Calculated properties

| crystal | space group | case | experimental value | theory | result |
|---|---|---|---|---|---|
| CaSn2Ge2 | P-3m1 | - | - | DFT-PBEsol | mean atomic volume 25 Å³ per atom |
| rock-salt CaSe | - | +1% equibiaxial strain in (001) | unstrained CaSe (Fm-3m): band gap 3.85 eV | HSE06@PBE | computed bandgap energy 3.1 eV |
| cubic BAs | F-43m | -2.25% uniaxial strain along [110], other dimensions held | - | GFN1-xTB (tight binding) | energy relative to the unstrained structure 7.443 meV atom⁻¹; σ (uniaxial, tension positive) -8.363 GPa |
| ordered Sc0.5Al0.5N | No. 156 | - | - | PET-OMAD-S (machine-learned potential) | bulk modulus B_0 161 GPa |